Simulation summary

## Co2Pd (space group P-3m1), +1.5% uniaxial strain parallel to [0001]
PBE results
avg. transverse strain εT: -0.336 %

## yttrium niobate (space group I41md)
PBE results
remark: doubtful
CBM effective mass: 2.77 m0

## CdHgSSe (space group P3m1)
PBEsol results
min. optical phonon freq. at Γ (imag. as negative): 27.82 1/cm

## Ce3ZrO8 (space group P4/mmm)
SevenNet-l3i5 (machine-learned potential) results
c44: 50.91 GPa
isotropic Poisson ratio (VRH): 0.323
speed of sound (longitudinal, polycrystalline): 6.534 km/s
polycrystalline shear wave velocity: 3.339 km/s
ΘD (elastic): 473.6 K

## SiSe2 (space group I-42d)
MACE-MPA-0+D3(BJ) (machine-learned potential) results
remark: without LO-TO splitting
maximum zone-center phonon frequency (no LO-TO splitting): 391 1/cm
experimental value: SiSe2 (bulk chain structure of edge-sharing tetrahedra, Ibam): highest zone-centre phonon 515 cm⁻¹ (Raman)

## BaAlGeH (space group P3m1), -1.5% uniaxial strain parallel to [0001]
PBEsol results
remark: doubtful
mean high-frequency relative permittivity: 15.71
isotropically averaged refractive index n(λ → ∞): 3.963

## SnGeSi2O8 (space group P2/m)
r²SCAN results
remark: doubtful: it includes the strain energy of another functional's geometry
E_f: -2.30 eV atom⁻¹

## Mg6ZnO7 (space group R-3m), +2.4% biaxial strain in the (0001) plane
PBE results
mean atomic volume: 10.0 Å³ per atom

## boron antimonide, sheet
PBEsol results
IP: 4.57 eV

## W4S7Se (space group P3m1)
rev-vdW-DF2 results
calculated electronic band gap: 0.72 eV

## LiC (space group Immm), +3% biaxial strain in the (010) plane, other dimensions held
PBEsol results
min. optical phonon freq. at Γ (imag. as negative): 256.0 1/cm
mean high-frequency relative permittivity: 3.304
isotropically averaged refractive index n(λ → ∞): 1.818

## villiaumite (sodium fluoride), at a pressure of 6 GPa
r2SCAN+rVV10 results
mean atomic volume: 10.9 Å³ per atom
experimental value: NaF (Fm-3m) at ambient pressure: volume 12.44 Å³/atom (303 K, diffraction)